How well do first-principles methods describe Cs2NaYF6 (Fm-3m)?

Lattice constant a
- experiment: 9.057 Å (powder X-ray diffraction)
- calculated, PBE: 9.203 Å
- calculated, LDA: 8.783 Å

Highest zone-center phonon (calculated without LO-TO splitting)
- experiment: 468 cm⁻¹
- calculated, LDA: 493.8 cm⁻¹